Simulation summary

| Crystal | Space group | System | Functional | Remark | Result | experiment |
|---|---|---|---|---|---|---|
| NbAg | No. 123 | +1.5% biaxial strain in the (001) plane | DFT-PBEsol | - | strain perpendicular to the (001) plane -1.981 % | - |
| ordered W$_{0.5}$Mo$_{0.5}$Ge$_{0.5}$Si$_{1.5}$ | No. 38 | - | DFT-r2SCAN | - | lattice parameter a 4.577 Å; lattice constant b 4.581 Å; unit cell dimension c 7.908 Å; calculated density 8.745 g/cm^3; mean nearest-neighbor separation 2.602 Å | - |
| diantimony tritelluride (Sb$_{2}$Te$_{3}$) | No. 62 | - | PBE+D3(BJ) | doubtful: the k-points may have missed a band edge, or a crossing of bands | conduction-band effective mass 0.20 m_e | - |
| PbSi3CGe3 | R3m | - | PET-OMat-S (machine-learned potential) | without LO-TO splitting | highest optical phonon frequency at Γ 558 1/cm | - |
| potassium orthostannate (K$_{4}$SnO$_{4}$) | No. 2 | - | MACE-MPA-0 (machine-learned potential) | - | volume 21.2 Å³ per atom | volume 19.83 Å³/atom (diffraction) |
| ordered NaTa$_{0.5}$Nb$_{0.5}$N$_{2}$ | No. 12 | - | DFT-PBE | - | calculated band-gap energy 1.09 eV | - |
| SnGe4Si | P3m1 | -2.25% biaxial strain in the (11-20) plane, other dimensions held | MACE-MPA-0 (machine-learned potential) | without LO-TO splitting | highest optical phonon frequency at Γ 353 1/cm | - |
| HfTa2ZrSi4 | Pmm2 | - | rev-vdW-DF2 | - | calculated band-gap energy 0.00 eV | - |
| SrPbSn$_{2}$O$_{6}$ | No. 123 | - | PBE+U | doubtful | orientationally averaged effective hole mass (harmonic average) 1.443 m_e | - |
| GaBNSb | Pmm2 | at 1.5 GPa | SCAN | doubtful | Fermi-surface average of v$_{F}$ 7.831 10⁵ m/s | - |
| Al$_{6}$P$_{5}$As | No. 6 | - | DFT-HSE06 | - | calculated band-gap energy 2.09 eV | - |
| ordered MoSe$_{0.5}$S$_{1.5}$ | - | atomically thin sheet, +1.6% biaxial strain in its plane | PW91 | - | orientationally averaged effective hole mass (harmonic average) 0.406 m_e | - |
| cobalt disilicide (CoSi$_{2}$) | No. 164 | - | DFT-PBEsol | - | enthalpy of formation -0.29 eV atom⁻¹ | CoSi2 (CaF2 type, Fm-3m): formation enthalpy -23.6 kcal/mol (298 K) |
| Fe4P | Pm-3m | - | DFT (LDA) | - | volume 12.8 Å³ per atom | - |
| LuSi2TaO8 | I-4m2 | on the lattice of LaSi2TaO8 | DFT-PBEsol | without LO-TO splitting | highest optical phonon frequency at Γ 957 1/cm | - |
| VSSe | - | atomically thin sheet, +1% biaxial strain in its plane | PBE+U | - | largest atomic spin magnetic moment 1.330 μB; strain energy per atom 1.935 meV/atom; avg. in-plane σ$_{2D}$ (tension > 0) 0.959 N/m | - |
| ordered SnS$_{0.5}$Se$_{0.5}$ | No. 166 | on the lattice of Pb2SSe | DFT-PBEsol | - | B$_{0}$ 41 GPa | - |
| ordered ScGa$_{0.5}$Al$_{0.5}$O$_{3}$ | No. 146 | - | DFT-PBE | without LO-TO splitting | highest optical phonon frequency at Γ 645 1/cm | - |
| AlBSb$_{2}$ | - | atomically thin sheet | DFT-PBEsol | - | CBM depth below vacuum 4.19 eV | - |
| aluminum orthoniobate (AlNbO$_{4}$) | No. 30 | -2.25% biaxial strain in the (100) plane | AM05 | - | volume 9.8 Å³ per atom | - |
| PtPd$_{2}$IrSi$_{4}$ | No. 6 | - | MACE-MPA-0 (machine-learned potential) | - | B$_{0}$ 168 GPa | - |
| Mn$_{5}$Co$_{3}$N$_{2}$ | No. 25 | - | DFT (LDA) | doubtful | volume 9.7 Å³ per atom | - |
| LiBiZr$_{2}$O$_{6}$ | No. 146 | - | SevenNet-0 (machine-learned potential) | - | isotropic shear modulus μ (Hill approximation) 43.52 GPa; VRH Young's modulus 111.9 GPa; elastic modulus C$_{11}$ 160.7 GPa; elastic modulus C$_{12}$ 64.54 GPa; elastic modulus C$_{13}$ 49.97 GPa; elastic modulus C$_{33}$ 138.0 GPa | - |
| Ga$_{2}$LuAlO$_{6}$ | No. 146 | +2% uniaxial strain along [0001] | RPBE | - | calculated direct band gap 3.478 eV | - |